CoNiCu2 (R-3m) by EAM (force field) → shear modulus (Hill average) 67.99 GPa, Young's modulus (Hill average) 175.8 GPa, elastic constant C11 260.1 GPa, elastic constant C12 97.98 GPa, elastic constant C13 72.32 GPa, elastic constant C33 268.7 GPa
B2 iron monosilicide by MACE-MPA-0 (machine-learned potential) → shear modulus (Hill average) 161.0 GPa, Young's modulus (Hill average) 418.5 GPa, elastic constant C11 561.4 GPa, elastic constant C12 241.8 GPa, elastic constant C44 161.8 GPa, Poisson's ratio (Hill average) 0.300; vs lab value: FeSi (P213): shear modulus 116.5 GPa (ultrasonic interferometry with synchrotron X-rays), Young's modulus 310 GPa